DFT results

Calculations on orthorhombic Ba14SrPt [Amm2] with DFT-r2SCAN yield a magnetic moment of 0.02 μB per atom.

Calculations on orthorhombic HfMoAl [Imma] with DFT-r2SCAN yield a reflectance at 450 nm of 57 %, a reflectance at 550 nm of 58 %, a reflectance at 633 nm of 59 % and a reflectance at 650 nm of 59 %.

With DFT-HSE06, we obtain for triclinic C11H15Cl2NO6 [P-1] a calculated Eg (direct) of 2.37 eV and a calculated Eg (with SOC) of 2.37 eV.

With r²SCAN+rVV10, we obtain for triclinic C11H12O5 [P1] a distance to the convex hull of 171 meV per atom, a crystal binding energy relative to isolated atoms of 4.96 eV atom⁻¹ and a volumetric mass density of 1.57 g/cc.

Calculations on tetragonal SrPd4Sb2 [P42/mnm] with DFT-r2SCAN yield a D(EF) with spin-orbit interaction of 0.47 per eV per atom.

Calculations on CaScNi10 [Pmmm] with r²SCAN + spin-orbit coupling yield a scandium orbital moment m_orb for S ∥ a of -0.004 μB and an orbital moment μL of Sc for b-axis magnetisation of -0.003 μB.

With r²SCAN+U+rVV10 shifted to the HSE06 gap, we obtain for CuFeBr3Cl [P1] a long-wavelength index of refraction of 2.23, an electronic part of the relative permittivity (εel) of 4.95, a RI at 589 nm of 3.30, a birefringence Δn at long wavelengths of 0.165, a 589 nm birefringence of 0.722 and a direct optical absorption onset E_onset at 1 μm⁻¹ of 2.11 eV.

Calculations on monoclinic La6Ge2PS3 [C2/m] with r²SCAN+rVV10 yield a perceptual lightness L* of 60, a CIELAB red-green coordinate a* of 2, a yellowness (b*) of -4 and a C* of 5.

Calculations on tetragonal YRh2PdB [P4/mmm] with DFT-r2SCAN yield a volume per atom of 14.8 Å3/atom.

With DFT-r2SCAN, we obtain for tetragonal Ca2AlTaO6 [I4/m] a volume per atom of 11.1 Å3/atom.

With DFT-r2SCAN, we obtain for cubic U3Si an enthalpy of formation of -0.22 eV atom⁻¹. In experiments on U3Si (I4/mcm), the formation enthalpy is -100 kJ/mol (fluorine bomb calorimetry).

Calculations on triclinic Cu4In3AlSe8 [P1] with DFT-r2SCAN yield a shear modulus of elasticity of 25.1 GPa, a modulus of elasticity of 66.6 GPa, a ν of 0.33, a volumetric mass density of 5.48 g/cc, a hydrostatic bulk modulus of 63.7 GPa and an A^U of 0.90.

With DFT-r2SCAN, we obtain for tetragonal Rh3AuAl4 [P4/mmm] an unscreened intraband plasma energy of 5.23 eV, a minimum unscreened ħω_p over polarizations of 5.10 eV, a lowest plasmon energy ħω_pl of 19.26 eV, a plasmonic figure of merit −ε′/ε″ at 633 nm of 0.52, an opaque-surface solar absorptance α_sol of 39 % and a VLT (10 nm film) of 35 %.

With r²SCAN+rVV10 shifted to the HSE06 gap, we obtain for AsP3 [Cm] a calculated energy difference ΔE (absorption onset minus band gap) of 1.71 eV, a direct optical absorption onset E_onset at 10 μm⁻¹ of 2.55 eV, an α_dir(589 nm) of 0.37 per μm and an ideal solar conversion efficiency of a 0.5 micron thick PV cell without phonon-assisted absorption of 4.2 %.

With DFT-r2SCAN, we obtain for rhombohedral K3AgHf3S8 [R-3m] an energy spacing of the two uppermost valence bands of 0.83 eV.

Calculations on rhombohedral K3CrPu3S8 [R-3m] with r²SCAN+rVV10 yield a D(EF) with spin-orbit interaction of 0.61 per eV per atom.

With r²SCAN + spin-orbit coupling, we obtain for monoclinic RbK2PaS4 [P2/m] a spin splitting of the valence band of 0.00 meV, a VB spin-splitting coefficient α of 0.00 eV Å, a conduction-electron spin splitting of 0.00 meV and a SOC-induced spin-splitting parameter α (conduction band) of 0.00 eV Å.

With DFT-r2SCAN, we obtain for tetragonal ScCo4Sn4Ge2 [I-42m] a magnitude of the Co spin magnetic moment with spin-orbit coupling of 0.31 μB and a total spin magnetic moment with spin-orbit coupling of 1.17 μB per formula unit.

Calculations on BaCe2Se3 [P-3m1] with r²SCAN+rVV10 yield a ρλ product along the least favorable axis of 37.4 ×10⁻¹⁶ Ω m².

With r²SCAN+U, we obtain for trigonal SrCo2F6 [P-31m] a Pugh's ratio B/G of 2.93, a longitudinal wave velocity of 5.17 km s⁻¹, a transverse speed of sound of 2.50 km s⁻¹, a vm of 2.81 km s⁻¹, a characteristic Debye temperature Θ of 345 K and a κL,min of 0.96 W/m·K.

Calculations on orthorhombic C16H12N2O8Zn [Fdd2] with r²SCAN+rVV10 yield a Zn quadrupolar coupling constant CQ (absolute value) of 4.68 MHz and a highest Zn NQR frequency of 1.38 MHz.

Calculations on La12AgAl3 [P4/mmm] with DFT-r2SCAN yield a nearest-neighbour bond length d(La–Al) of 3.47 Å, a minimum La–La interatomic distance of 3.48 Å and a nearest-neighbour bond length d(La–Ag) of 3.53 Å.

Calculations on NiFeCrO4 spinel [P4122] with DFT-HSE06 yield a largest sphere-integrated Fe moment magnitude of 3.81 μB, a largest sphere-integrated Cr moment magnitude of 2.40 μB and a largest sphere-integrated Ni moment magnitude of 1.67 μB.

With DFT-r2SCAN, we obtain for monoclinic TaNb2W8 [C2/m] a volume per atom of 16.4 Å3/atom.